First-principles data

Cu4Ti3 in I4/mmm, -2% biaxial strain in the (001) plane / EAM (force field) (remark: doubtful: it relaxed to a cell whose proportions differ from the given one's by over 8%) / volume 14.3 Å3/atom [experiment: unstrained Cu4Ti3 (I4/mmm): volume = 13.86 Å³/atom (diffraction)]
CdHg2STe2 in P3m1 / HSE / calculated minimum direct band gap 0.158 eV
Al4NP2As in Pm / PET-MAD-S 1.6 (machine-learned potential) (remark: without LO-TO splitting) / highest optical phonon frequency at Γ 617 cm⁻¹
Co3Fe2Mn in P4/mmm, -1.2% biaxial strain in the (110) plane / r2SCAN+rVV10 / total magnetic moment per atom 2.33 μ_B/atom
LaIrGe3 in I4mm / GGA-PBEsol / volume 19.6 Å3/atom
HfTlS2Cl in P2_1/m / HISS / calculated minimum direct band gap 2.582 eV
Au2LiSbS4 in I-4 / HSE / formation energy per atom -0.26 eV atom⁻¹
LaSc2Ba in P4/mmm / GGA-PBEsol / formation energy per atom 0.23 eV atom⁻¹